{"formula": "tetragonal MnGeAs2 (manganese germanium diarsenide)", "sg": "I-42d, #122", "xc": "rev-vdW-DF2", "remark": "in its own antiferromagnetic order", "magnetic moment [μB per atom]": 0.00}
{"formula": "shandite Co3Sn2S2", "xc": "optB88-vdW", "magnetic moment [μB per atom]": 0.14, "experiment": "net moment = 0.129 μB/atom (roughly, at 2 K, by SQUID magnetometry, on a single crystal)"}